spinel ZnCr2Se4: calculated and measured properties

Density: calculated: r2SCAN 5.51 g/cm³; PBEsol 5.7 g/cm³; PBE 5.429 g/cm³; r2SCAN+rVV10 5.58 g/cm³ | expt.: 5.55 g/cm³ (spinel, X-ray); 5.49 g/cm³ (spinel, pycnometric)
Curie-Weiss temperature: calculated: r2SCAN 193 K; r2SCAN fit to orders 193 K | expt.: 115 K; 90 K (from the magnetic susceptibility)
Lattice thermal conductivity at 300 K: calculated: r2SCAN 13 W/(m K) | expt.: 3.1 W/(m K) (thermal conductivity, polycrystal, 295 K, comparison method at room temperature)
Lattice constant a: calculated: vdW-DF-cx 10.47 Å; optB86b-vdW 10.52 Å; PBE0 10.54 Å; HSE06 10.55 Å; PBEsol 10.4 Å; PBE+U 10.68 Å; LDA 10.27 Å; rVV10 10.66 Å; BLYP 10.8 Å; r2SCAN 10.53 Å; r2SCAN+rVV10 10.49 Å; PBE 10.59 Å; AM05 10.43 Å; BEEF-vdW 10.68 Å | expt.: 10.443 Å (cubic); 10.497 Å (spinel); 10.486 Å (cubic spinel, 50 K, synchrotron X-ray powder diffraction)
Net moment: calculated: optB88-vdW 0.857 μB/atom; PBE 0.857 μB/atom; PBE+U 0.857 μB/atom; rVV10 0.857 μB/atom; r2SCAN 0.857 μB/atom; revTPSS 0.857 μB/atom; rev-vdW-DF2 0.857 μB/atom; PBE0 0.857 μB/atom; PBEsol 0.856 μB/atom; AM05 0.857 μB/atom; BEEF-vdW 0.857 μB/atom; r2SCAN+rVV10 0.857 μB/atom; LDA 0.85 μB/atom; HSE06 0.857 μB/atom | expt.: 0.8571 μB (saturation moment per atom, spinel, 2 K, magnetisation); 0.82 μB (saturation moment per atom, spinel, in a saturating field, 5 K, magnetometry)
Electronic dielectric constant: calculated: r2SCAN and HSE06 8.84; PBE+U 11.73; r2SCAN shifted to the HSE06 gap 9; HSE06 8.84 | expt.: 7.8 (antiferromagnetic distorted spinel, single crystal, Lorentz fit of infrared reflectivity up to 5000 cm-1); 8 (cubic normal spinel, single crystal, 295 K, Lorentz fit of infrared reflectivity up to 5000 cm-1)
Bulk modulus: calculated: r2SCAN 78 GPa | expt.: 74.2 GPa (powder, 300 K, synchrotron XRD in diamond anvil cell)
Highest zone-center phonon (calculated without LO-TO splitting): calculated: r2SCAN 300 cm⁻¹; PBE+U 287 cm⁻¹ | expt.: 300 cm⁻¹ (cubic normal spinel, single crystal, 295 K, infrared reflectivity); 297 cm⁻¹ (infrared spectroscopy)
Band gap: calculated: PBEsol 0.00 eV; PBEsol with its own U and V, on the r2SCAN structure 0.16 eV; revPBE 0.26 eV; B3LYP 1.56 eV; vdW-DF2 0.27 eV; r2SCAN 0.68 eV; PBE0, on the r2SCAN structure 1.83 eV; PBE0 1.81 eV; HSE06 1.17 eV; r2SCAN+DMFT at 600 K, paramagnetic, on the r2SCAN structure 1.40 eV; LDA 0.00 eV; HSEsol 1.01 eV; OFR2 0.30 eV; AM05 0.00 eV | expt.: 1.28 eV (optical gap, at room temperature, by optical measurement, on a single crystal); 1.28 eV (optical gap, spinel, optical measurement)